Calculated properties

| crystal | symmetry | case | theory | mean atomic volume [Å^3/atom] | expt. |
|---|---|---|---|---|---|
| CsCl-type VRu | - | - | r2SCAN+rVV10 | 13.3 | volume = 13.50 Å³/atom (diffraction) |
| CuSbTe<sub>2</sub> | Cmmm | - | PET-MAD-S 1.6 (machine-learned potential) | 25.6 | - |
| MgTiRh<sub>4</sub>Zn<sub>2</sub> | P4/mmm | ordered P4/mmm structure with 67% unlike-atom pairs | PET-OMat-S (machine-learned potential) | 14.3 | - |
| ZnGaNO | Pca2<sub>1</sub> | [100] axis strained uniaxially by +1.5% | PBEsol | 11.7 | - |
| Ba<sub>2</sub>BiTaO<sub>6</sub> | Pmm2 | [010] axis strained uniaxially by -2% | PBEsol | 17.3 | - |
| C18H12AuS12 | P-1 | - | HSE06+D3(BJ) | 12.6 | volume = 13.08 Å³/atom (300 K, diffraction) |
| CoPtPd2Si5 | P3m1 | - | PET-MAD-S 1.6 (machine-learned potential) | 15.2 | - |
| MgInSnPb | P4mm | - | PBEsol | 25.9 | - |
| tetragonal SrZrO<sub>3</sub> | I4/mcm | - | r²SCAN | 14.0 | SrZrO3 (Pnma): volume = 13.79 Å³/atom (diffraction) |
| Cu3Au-type PdCu<sub>3</sub> | - | [110] axis strained uniaxially by -0.75% | PBEsol | 12.2 | unstrained PdCu3 (Pm-3m): volume = 12.56 Å³/atom (diffraction) |
| Bi4SnS4 | C2/m | - | PBEsol | 29.3 | - |
| Heusler TiRu<sub>2</sub>Ga | - | - | r2SCAN-L | 14.1 | - |
| CsLaS<sub>2</sub> | R-3m | (11-20) in-plane biaxial strain of +1.6% | r²SCAN | 33.6 | - |
| MgZn5Te6 | P3m1 | - | r²SCAN | 29.4 | - |
| Y<sub>4</sub>PtGa<sub>3</sub> | Imm2 | - | PET-MAD-S 1.6 (machine-learned potential) | 23.5 | - |
| Ni<sub>3</sub>AgSn<sub>2</sub>Sb | Cm | (100) in-plane biaxial strain of +1.5% | r²SCAN | 17.5 | - |
| C<sub>10</sub>H<sub>6</sub>Cl<sub>2</sub>N<sub>4</sub> | P-1 | - | HSE06+D3 | 11.9 | - |
| Li2BaGeSTeSe2 | Cm | - | PBEsol | 25.7 | - |
| Ti2C | P-3m1 | - | PET-MAD-S 1.6 (machine-learned potential) | 13.2 | - |
| TaMoO<sub>5</sub> | P4/nmm | - | MACE-MPA-0 (machine-learned potential) | 14.9 | - |
| VNi<sub>2</sub>Te<sub>6</sub> | C2/m | - | rVV10 | 26.1 | - |
| NiRu | Pm-3m | - | PET-OMat-S (machine-learned potential) | 12.3 | - |
| ZrO<sub>2</sub> | P3<sub>1</sub>21 | - | PBEsol | 25.1 | ZrO2 (P21/c): volume = 11.73 Å³/atom (298 K, diffraction) |
| Sc<sub>7</sub>Ge<sub>2</sub>Te<sub>2</sub> | Imm2 | [001] axis strained uniaxially by -0.75% | r²SCAN | 22.4 | - |
| C<sub>5</sub>H<sub>7</sub>Cl<sub>2</sub>N<sub>5</sub> | Pnma | - | rVV10 | 10.7 | volume = 10.73 Å³/atom (150 K, diffraction) |
| Hf<sub>2</sub>Si | I4/mcm | [100] axis strained uniaxially by +3% | PBEsol | 18.4 | - |
| CsMg<sub>4</sub>SbAs<sub>2</sub> | P4/mmm | - | HSE06 | 29.0 | - |
| Mn<sub>5</sub>Ru | P-62m | - | r2SCAN+rVV10 | 10.9 | - |
| CrCu<sub>3</sub> | I4/mmm | - | LDA | 11.5 | - |
| V<sub>6</sub>O | P-31m | - | vdW-DF-cx | 12.2 | - |
| GeSb<sub>4</sub>S<sub>7</sub> | P-3m1 | - | r2SCAN+rVV10 | 23.5 | - |
| MgB2Te4 | I4/m | - | PBEsol | 25.2 | - |